Ta3Te2 in I4/mmm / r2SCAN+rVV10 / volume per atom: 22.3 Å³/atom
Sc2Zr2NiC5 in Cm / r2SCAN meta-GGA / volume per atom: 12.2 Å³/atom
HgAu2Ti4N3 in R-3m / r2SCAN meta-GGA / volume per atom: 13.1 Å³/atom
epsilon-TiH2 / DFT (PBE) / volume per atom: 7.2 Å³/atom [measured: volume 7.25 Å³/atom (diffraction)]
KVN2 in P4/nmm / r2SCAN+rVV10 / volume per atom: 14.3 Å³/atom
K2CuNbSe4 in Fddd / r2SCANh / volume per atom: 29.5 Å³/atom
KWPN4 in I-4 / DFT (PBE) / volume per atom: 18.1 Å³/atom
2H-WTe2, NSP calculation / r2SCAN+rVV10 / volume per atom: 25.7 Å³/atom
MgMnCo4 in F-43m / r2SCAN meta-GGA / volume per atom: 12.7 Å³/atom
LaPtSn in Cmc2_1 / r2SCAN meta-GGA / volume per atom: 24.8 Å³/atom [measured: LaPtSn (Pnma): volume 23.63 Å³/atom (diffraction)]
Lu4O4TeSe in P2/m / rev-vdW-DF2 / volume per atom: 17.1 Å³/atom
Rb2PoF6 in Fm-3m / PBE0 / volume per atom: 21.8 Å³/atom